Computed values

When cubic perovskite potassium manganese trifluoride (space group Pm-3m) is calculated with PBE+D3, the spin magnetic moment μS on the manganese atom is 4.12 μ_B. Measurements on it find an ordered moment of 5.1 μB (perovskite, for Mn, neutron diffraction).
When BaCuSeF (space group P4/nmm) is calculated with B3LYP, the calculated band-gap energy is 2.79 eV. When it is measured, the band gap is 3.0 eV (optical measurement).
We ran r²SCAN on hexavanadium tridecaoxide (V6O13) (space group C2/m) and found that its cell volume per atom is 11.4 Å^3/atom. Experimentally, it has a volume of 11.49 Å³/atom (diffraction).
We ran RPBE on rock-salt YN (space group Fm-3m) and found that its cell parameter a is 4.940 Å. Experiment gives it a = 4.894 Å (diffraction).
We ran vdW-DF3-opt2 on chromium(III) oxychloride (CrOCl) (space group Pmmn) and found that its elastic stiffness coefficient c33 is 33.3 GPa, its elastic stiffness coefficient c44 is 14.0 GPa and its elastic stiffness coefficient c66 is 44.0 GPa.
We ran vdW-DF3-opt2 on potassium metasilicate (K2SiO3) (space group P21/c) and found that its cell volume per atom is 16.6 Å^3/atom. As measured, it has a volume of 16.80 Å³/atom (diffraction).
We ran MS2 on silver indium telluride (AgInTe2) (space group I-42d) and found that its cell parameter a is 6.446 Å and its cell length c is 12.767 Å. Experimentally, it has a = 6.42, c = 12.59 Å (chalcopyrite, 298 K).
We ran MS2 on CdI2-type cobalt dibromide and found that its calculated minimum vertical gap between the valence and conduction bands is 1.70 eV. As measured, CoBr2 (P-3m1) has a band gap of 3.0 eV (film, 1 layer, scanning tunnelling spectroscopy).